* HfTa2Nb2C5 in R-3m: r²SCAN+SOC density of states N(E) averaged over approximately EF ± 0.4 eV 0.281 states/eV per atom
* cubic Zn7Rh in Fm-3m: HSE06 hybrid DFT density of states N(E) averaged over approximately EF ± 0.4 eV 0.292 states/eV per atom
* trigonal HfNbCSn in P-3m1, neutral missing C atom (next to 6 Hf), 32-atom cell: DFT (PBEsol) density of states N(E) averaged over approximately EF ± 0.4 eV 0.452 states/eV per atom
* trigonal Al2Cu8NiRu in P3m1, Au-for-Ni substitution, 1 in 4: r²SCAN+rVV10 density of states N(E) averaged over approximately EF ± 0.4 eV 0.497 states/eV per atom
* trigonal Zr5Te6 in P-3m1: SG4 density of states N(E) averaged over approximately EF ± 0.4 eV 0.583 states/eV per atom
* trigonal Nb2Ta4Si2C7P in P3m1, far pair: r2SCAN meta-GGA density of states N(E) averaged over approximately EF ± 0.4 eV 0.404 states/eV per atom
* trigonal Sn2In7 in P-31m, neutral In interstitial, 27-atom cell: HSE06 hybrid DFT density of states N(E) averaged over approximately EF ± 0.4 eV 0.427 states/eV per atom
* Zr3AlN in Cmcm, Hf substituting for Zr (14-fold site), 5.56% Hf: DFT (PBEsol) density of states N(E) averaged over approximately EF ± 0.4 eV 0.607 states/eV per atom
* HfZrV4 in F-43m, W substituting for Hf, 1 in 4: DFT-LDA density of states N(E) averaged over approximately EF ± 0.4 eV 1.711 states/eV per atom
* tetragonal Nb5Ba2O9 in P4/mmm, Hf-for-Nb substitution (4-fold site), 20% Hf: AM05 density of states N(E) averaged over approximately EF ± 0.4 eV 0.272 states/eV per atom
* orthorhombic Hf4C3O in Cmmm: HSE06 hybrid DFT density of states N(E) averaged over approximately EF ± 0.4 eV 0.186 states/eV per atom
* hexagonal AlB2 in P6/mmm, Au-for-Al substitution, 1 in 24: DFT-LDA density of states N(E) averaged over approximately EF ± 0.4 eV 0.134 states/eV per atom
* orthorhombic YSi in Cmcm: r2SCAN meta-GGA density of states N(E) averaged over approximately EF ± 0.4 eV 0.558 states/eV per atom, GH 66.53 GPa, VRH-averaged elastic modulus E 159.8 GPa, isotropic Poisson ratio (VRH) 0.201, aggregate compressional wave velocity VP 6.321 km/s, polycrystalline shear wave velocity 3.865 km/s
* hexagonal Mo3NbS4Se4 in P-6m2, Sb-for-Mo substitution (next to 3 S and 3 Se), 8.33% Sb: HSE06+D3(BJ) density of states N(E) averaged over approximately EF ± 0.4 eV 0.219 states/eV per atom
* CaFe4Al8 in C2/m: DFT (PBEsol) density of states N(E) averaged over approximately EF ± 0.4 eV 0.616 states/eV per atom, electron spin polarization in an energy window around EF -24.76 %, largest single-site spin moment (m_max) 1.433 μ_B [experimental value: CaFe4Al8 (I4/mmm): ordered moment = 0.714 μB (for Fe, 4 K, neutron powder diffraction)]
* Y2HfN3 in P-3m1, neutral N vacancy (next to 3 Hf and 3 Y), 24-atom cell: MS-B86bl density of states N(E) averaged over approximately EF ± 0.4 eV 0.224 states/eV per atom
* cubic Al in P4132, Ge at a substitutional site (site 1 of 2), 1 in 40: r²SCAN+D3(BJ)-ATM (remark: doubtful) density of states N(E) averaged over approximately EF ± 0.4 eV 0.360 states/eV per atom
* SrCo3Ge2 in P6/mmm, Pd substituting for Co, 1 in 18: r2SCAN meta-GGA density of states N(E) averaged over approximately EF ± 0.4 eV 0.691 states/eV per atom
* monoclinic AlAu3Pd in C2/m, neutral Pd-on-Au antisite (next to 4 Al, 8 Au and 1 Pd), 30-atom cell: DFT-LDA density of states N(E) averaged over approximately EF ± 0.4 eV 0.309 states/eV per atom
* tetragonal Zn4TaZr5 in P4/mmm: DFT (PBEsol) density of states N(E) averaged over approximately EF ± 0.4 eV 0.796 states/eV per atom
* rhombohedral GaPd6Ba2As in R-3m: SOGGA density of states N(E) averaged over approximately EF ± 0.4 eV 0.365 states/eV per atom
* Y7Pt3 in P63mc: HSE06 hybrid DFT density of states N(E) averaged over approximately EF ± 0.4 eV 1.167 states/eV per atom
* tetragonal TaTiHf2N in P4/mmm, neutral Hf-on-Ta antisite, 30-atom cell: vdW-DF density of states N(E) averaged over approximately EF ± 0.4 eV 0.772 states/eV per atom
* tetragonal Au2Nb3 in I4/mmm, Ru-for-Au substitution, 1 in 10: rMS-RPBEl density of states N(E) averaged over approximately EF ± 0.4 eV 0.698 states/eV per atom
* Cu3Au-type Cu3Pt, Zr-for-Cu substitution, 1 in 24: BEEF-vdW density of states N(E) averaged over approximately EF ± 0.4 eV 0.313 states/eV per atom
* trigonal Ti2TaSiC4 in P3m1, B-for-C substitution (next to 3 Si and 1 Ta), 1 in 16: r2SCAN meta-GGA density of states N(E) averaged over approximately EF ± 0.4 eV 0.230 states/eV per atom
* rhombohedral CuPdF6 in R-3, Cd-for-Cu substitution, 1 in 4: r2SCAN meta-GGA (remark: doubtful: the cells may differ in a second way, such as a distortion that only some of them made, so their differences needn't come from the stated change) density of states N(E) averaged over approximately EF ± 0.4 eV 0.175 states/eV per atom
* hexagonal Sb2Te in P-3m1, Ca substituting for Sb (site 1 of 3), 1 in 24: optB88-vdW density of states N(E) averaged over approximately EF ± 0.4 eV 0.227 states/eV per atom
* tetragonal ZnAgAu2Sc2Mg2 in P-4m2, neutral missing Au atom (site 2 of 2), 32-atom cell: HSE06 hybrid DFT density of states N(E) averaged over approximately EF ± 0.4 eV 0.448 states/eV per atom
* Y2RuNiGa4 in Amm2, La substituting for Y (next to 10 Ga and 3 Ni), 1 in 8: vdW-DF-C09 density of states N(E) averaged over approximately EF ± 0.4 eV 0.614 states/eV per atom
* 2H-TaS2 in P63/mmc, La-for-Ta substitution, 1 in 8: r2SCAN meta-GGA (remark: doubtful: the cells may differ in a second way, such as a distortion that only some of them made, so their differences needn't come from the stated change) density of states N(E) averaged over approximately EF ± 0.4 eV 0.434 states/eV per atom
* tetragonal CuAg2 in P4/mmm, neutral interstitial N, 24-atom cell: vdW-DF-C09 density of states N(E) averaged over approximately EF ± 0.4 eV 0.305 states/eV per atom